Computed values

Q: What does r2SCAN give for the (100) surface plane of brezinaite (Cr₃S₄) [C2/m]?
A: The surface energy is 0.55 J/m².

Task: estimate the r2SCAN+rVV10 result for Ba₄GeAs₄ [P4̄3n].
Answer: bulk modulus 41 GPa

Task: estimate the Boltzmann equation in r2SCAN result for Sc₂Si₂O₇ [P2₁/c].
Answer: share of the lattice thermal conductivity that is tunnelling between modes in r2SCAN at 300 K 6.21 %, ratio of the best direction's lattice thermal conductivity to the worst's at 300 K by the Boltzmann equation in r2SCAN 1.18, lattice thermal conductivity in its worst direction at 300 K by the Boltzmann equation in r2SCAN 7.50 W/(m K), mean width of the phonons, as a share of their frequency, in r2SCAN at 300 K 1.6 % and mean lattice thermal conductivity at 300 K by the Boltzmann equation in r2SCAN 7.97 W/(m K)
Experiment gives Sc2Si2O7 (C2/m) a thermal conductivity of 9.3 W/(m K) (polycrystal, 295 K, steady-state thermoreflectance).

Q: What does HSE06 give for Sn₇Ti₃O₂₀ [Amm2]?
A: The computed least direct gap is 3.28 eV and the computed band gap with spin-orbit coupling is 3.28 eV.

Task: estimate the r2SCAN result for Tl2Se3 [Cc].
Answer: formation energy -0.27 eV per atom

Q: What does Boltzmann equation in PET-MAD, on a structure that the potential relaxed and DFT didn't give for Bi₂CaTe₄ [R3̄m] (temperature: 300)?
A: The share of the heat-carrying phonons' scattering that is by four-phonon collisions at 300 K by the Boltzmann equation in a learned potential is 8.0 %, the free path beyond which half of the heat is carried at 300 K by the Boltzmann equation in a learned potential is 28.3 nm, the lattice thermal conductivity along a at 300 K by the Boltzmann equation in a learned potential is 2.45 W/(m K), the lattice thermal conductivity along b at 300 K by the Boltzmann equation in a learned potential is 2.45 W/(m K) and the lattice thermal conductivity along c at 300 K by the Boltzmann equation in a learned potential is 0.64 W/(m K).

Task: estimate the r2SCAN+rVV10 result for luzonite Cu₃AsS₄ (temperature: 300) (remark: without scattering by electrons).
Answer: lattice thermal conductivity in its best direction at 300 K by the Boltzmann equation in r2SCAN 5.89 W/(m K), mean lattice thermal conductivity with one isotope of each element at 300 K by the Boltzmann equation in r2SCAN 5.68 W/(m K), lattice thermal conductivity along a at 300 K by the Boltzmann equation in r2SCAN 5.89 W/(m K), lattice thermal conductivity along b at 300 K by the Boltzmann equation in r2SCAN 5.89 W/(m K) and lattice thermal conductivity along c at 300 K by the Boltzmann equation in r2SCAN 5.16 W/(m K)
In the lab, Cu3AsS4 (phase not stated) shows a thermal conductivity of 3.01 W/(m K) (298 K) and a thermal conductivity of 3.02 W/(m K) (300 K).

Q: What does r2SCAN+rVV10 give for SiTe [R3m] (temperature: 300)?
A: The share of the heat-carrying phonons' scattering that is by four-phonon collisions at 300 K by the Boltzmann equation in r2SCAN is 10.5 % and the free path beyond which half of the heat is carried at 300 K by the Boltzmann equation in r2SCAN is 29.2 nm.

Task: estimate the r2SCAN result for chalcopyrite ZnSiAs₂.
Answer: lattice thermal conductivity along a at 300 K by the Boltzmann equation in r2SCAN 22.53 W/(m K), lattice thermal conductivity along b at 300 K by the Boltzmann equation in r2SCAN 22.53 W/(m K), lattice thermal conductivity along c at 300 K by the Boltzmann equation in r2SCAN 20.80 W/(m K), free path beyond which half of the heat is carried at 300 K by the Boltzmann equation in r2SCAN 254.9 nm, mean lattice thermal conductivity with one isotope of each element at 300 K by the Boltzmann equation in r2SCAN 22.83 W/(m K) and share of the heat-carrying phonons' scattering that is by four-phonon collisions at 300 K by the Boltzmann equation in r2SCAN 9.6 %
Experimentally, it has a thermal conductivity of 14 W/(m K) (298 K) and a thermal conductivity of 14 W/(m K) (300 K).

Q: What does r2SCAN+rVV10 give for InAlS3 [P61]?
A: The density is 3.40 g/cm³, the energy above competing phases is 4 meV/atom and the cohesive energy is 4.14 eV/atom.

Task: estimate the r2SCAN result for Rb2NdP5O15 [Cc].
Answer: volume 14.5 Å³ per atom

Q: What does r2SCAN+rVV10 give for MgCu₂SiTe₄ [I4̄]?
A: The magnetic moment is 0.00 μB per atom.

Q: What does r2SCAN+U give for BiCo2O6 [P-31m]?
A: The density is 7.65 g/cm³, the energy above competing phases is 99 meV/atom and the states at Fermi level is 0.58 per eV per atom.

Task: estimate the r2SCAN+rVV10 with the gap of HSE06, with independent particles result for ordered CuBSe₀.₅S₁.₅ [C2].
Answer: highest principal refractive index at 1550 nm 2.80

Task: estimate the r2SCAN+rVV10 result for Mg₅SbI₄ [I4/m].
Answer: spin polarisation of the current, negative for the minority spin 0.00 %, root-mean-square Fermi velocity 6.78 10⁵ m/s, lowest plasma frequency of any direction 3.48 eV, resistivity times mean free path 21.6 10⁻¹⁶ Ω m², resistivity times mean free path, along the best axis 15.3 10⁻¹⁶ Ω m² and resistivity times mean free path, along the worst axis 27.1 10⁻¹⁶ Ω m²

Q: What does r2SCAN give for Hf2Zn3 [Cmcm]?
A: The width of the hyperbolic range of photon energy is 0.00 eV, the chroma C* is 4, the lightness L* is 72, the redness a* is 3, the yellowness b* is 2 and the least plasma energy over polarisations is 2.37 eV.